Computed values

When RbNiWCl6 [Pmma, orthorhombic] is calculated with r²SCAN+U+rVV10, the volume per atom is 28 Å³/atom.
We ran r²SCAN0 on CsBF4 [P4/nbm] and found that its volume per atom is 18 Å³/atom. Experiment gives CsBF4 (Pnma) a volume of 18.14 Å³/atom (diffraction).
We ran r²SCANh on KTaN2 [I-42d] and found that its volume per atom is 18 Å³/atom.
When Cu2FeVO4 [P-1] is calculated with r²SCAN+U, the volume per atom is 11 Å³/atom.
We ran DFT-r2SCAN on SmMg3Rh2Ag2 [P4/mmm, tetragonal] and found that its volume per atom is 18 Å³/atom.
We ran r²SCAN+U+rVV10 on inverse trirutile Cr2MoO6 and found that its volume per atom is 10 Å³/atom.
When PtCrO4 [I41md, tetragonal] is calculated with DFT-r2SCAN, the volume per atom is 10 Å³/atom.
When LiCdI3 [R3m, rhombohedral] (nonmagnetic calculation) is calculated with r²SCAN+rVV10, the volume per atom is 34 Å³/atom.
We ran r²SCAN+U on La3FeO5 [Pmmm] and found that its volume per atom is 17 Å³/atom.
When CsZrTe2 [P63/mmc, hexagonal] is calculated with DFT-r2SCAN, the volume per atom is 35 Å³/atom.
When K2RuCuAs2 [P-4m2] is calculated with DFT-r2SCAN, the volume per atom is 23 Å³/atom.
When LiMg3Mn2Te6 [P-4m2, tetragonal] is calculated with DFT-r2SCAN, the volume per atom is 32 Å³/atom.